Calculated properties

## CdS (cadmium monosulfide) (R3m)
N12-SX results
calculated band gap: 2.27 eV
expt.: CdS (wurtzite, P63mc): band gap = 2.58 eV (exciton reflectance)

## SrBi2O4 (C2/m), Na substituting for Sr, 1 in 4
r²SCAN+D3(BJ)-ATM results
substitution energy: 5.26 eV

## Pt₈PdCu₂ (P1̄), neutral Bᵢ, 33-atom cell
r2SCAN meta-GGA results
density of states within about 0.4 eV of the Fermi level: 0.997 states/eV per atom

## Os₂AlInO₈ (P1̄)
WC results
density of states within about 0.4 eV of the Fermi level: 0.528 states/eV per atom
spin polarisation near the Fermi level: -6.42 %
largest spin moment on one atom: 0.801 μB

## MgCdSTe (Pmc2₁)
r2SCAN meta-GGA results
volume: 28.8 Å³/atom

## InMnVF₆ (P312), (112̄0) facet, 11.0 Å film
r²SCAN+rVV10 results
net moment: 0.78 μB/atom

## BaSiP₂O₈ (C2/m), Sn_P, 1 in 8
DFT (PBEsol) results
remark: doubtful: the cell isn't fully relaxed
substitution energy: 6.98 eV

## WAu₁₉Sn₄ (R3)
HSE06 hybrid DFT results
density of states within about 0.4 eV of the Fermi level: 0.291 states/eV per atom